| compound | space group | case | functional | remark | result | experiment |
|---|---|---|---|---|---|---|
| Cu3Au-type MnNi3(111) | - | 4.0 Å film | DFT (PBEsol) | - | mean nearest-neighbor separation 2.416 Å; extent of the slab's atomic coordinates along the surface normal 2.224 Å; min. internuclear distance 2.394 Å | - |
| tetragonal Co2SrAs2 | I4/mmm, #139 | - | DFT (PBE) | - | lattice parameter a 3.976 Å; length of lattice vector c 11.66 Å; calculated density 6.404 g/cm^3; mean nearest-neighbor separation 2.523 Å; min. internuclear distance 2.334 Å | a = 3.955 Å (single crystal, single-crystal XRD) |
| AlB3N4 | - | ultrathin sheet | HSE06@PBE | - | computed band-gap energy 5.1 eV | - |
| monoclinic Al4CuRu | P21/m, #11 | - | SevenNet-l3i5 (machine-learned potential) | without LO-TO splitting | highest-frequency Γ mode without LO–TO splitting 386 cm^-1 | - |
| orthorhombic Hg2Y2Cs2SeS5 | Amm2, #38 | - | r2SCAN meta-GGA | - | energy of mixing ΔE_mix (reference states: CsYHgSe3 and CsYHgS3, both in space group Cmcm) 4.747 meV atom⁻¹ | - |
| GeNiSi | F-43m | (110) surface, 5.9 Å film | PET-OMat-S (machine-learned potential) | - | specific surface energy 1.0 J/m2 | - |
| hexagonal Pb3Y5 | P63/mcm, #193 | neutral lead vacancy, 32-atom cell | DFT (PBEsol) | - | density of states within about 0.4 eV of the Fermi energy 0.802 states/eV per atom | - |
| tetragonal BiScO2Te | I4mm, #107 | cadmium-for-bismuth substitution, 1 in 5 | DFT (PBE) | - | substitution energy E_sub 0.1 eV | - |
| trigonal Ga5InN6 | P3m1, #156 | carbon-for-nitrogen substitution (site 2 of 6), 16.7% C | DFT-LDA | - | lattice parameter a 3.204 Å; length of lattice vector c 16.05 Å; average distance from the dopant site to its 4 nearest neighbors 1.992 Å; per-atom volume change ΔV/V0 1.419 % | - |
| monoclinic NbVO4 | P21/c, #14 | neutral niobium vacancy, 36-atom cell | HSE06 hybrid DFT | - | net spin magnetization integrated over the cell 7 Bohr magnetons; largest on-site spin moment 1.341 Bohr magnetons | - |
| hexagonal InMo3Se3 | P63/m, #176 | chromium-for-molybdenum substitution, 1 in 12 | DFT (PBE) | doubtful | substitution energy E_sub 0.3 eV | - |
| cubic HgCdCs2F6 | Fm-3m, #225 | - | PBE0 | - | computed band-gap energy 4.4 eV | - |